First-principles data

With SCAN, we obtain for the neutral Al vacancy (13-fold site) in tetragonal Al3Co (space group P4/mmm) (cell size N_atoms = 32) a density of electronic states g(E) within roughly 0.4 eV on either side of the Fermi level of 0.445 states/eV per atom.

Calculations on the rhombohedral Bi(0001) surface (thickness t = 3.9 Å) with PBE+D3(BJ) (remark: doubtful: it includes the strain energy of another functional's geometry) yield a γ_surf of 0.4 J/m2. As measured, Bi (phase not stated) has a mean surface energy of 0.501 J/m² (509 to 518 K).

Calculations on tetragonal SnHgSr2 (space group I4/mmm) with PBEsol yield an average volume per atom of 31 Å³ per atom.

With PET-OMat-S (machine-learned potential), we obtain for the (110) surface of FePtNi2 (space group Pmmm) (4.1 Å film) a γ_surf of 1.8 J/m2.

Calculations on the wurtzite BP(10-10) surface (thickness t = 8.3 Å) with PBE yield an electron affinity χ of 4.5 eV.

With PBEsol, we obtain for the cubic CoRhFe2(110) surface (space group Fm-3m) (thickness t = 8.2 Å) a work function φ of 5.0 eV.

Calculations on B2 NiMn (space group Pm-3m) with WC yield a density of electronic states g(E) within roughly 0.4 eV on either side of the Fermi level of 0.750 states/eV per atom, a spin polarization ratio near the Fermi energy of -42.12 % and a maximum local spin moment of 3.356 μB.

With PBEsol, we obtain for the trigonal CuScS2(11-20) surface (space group P3m1) (thickness t = 7.4 Å) a calculated band gap of 1.4 eV. In the lab, bulk CuScS2 (P3m1) shows a band gap of 2.05 eV (powder, diffuse reflection spectroscopy).

With PBE, we obtain for the tetragonal NbZrCN(110) surface (space group P4/mmm) (thickness t = 9.1 Å) a density of electronic states g(E) within roughly 0.2 eV on either side of the Fermi level of 0.405 states/eV per atom.

Calculations on the tetragonal NiCo2Si6(100) surface (space group I4/mmm) (thickness t = 5.7 Å) with PBE yield a work function φ of 4.9 eV.

Calculations on the orthorhombic ZnGeN2(010) surface (space group Pna21) (thickness t = 9.6 Å) with PBEsol yield a γ_surf of 1.8 J/m2.

Calculations on tetragonal ordered HgTe0.5Se0.5 (space group P-4m2) with r²SCANh yield a calculated band gap of 0.3 eV.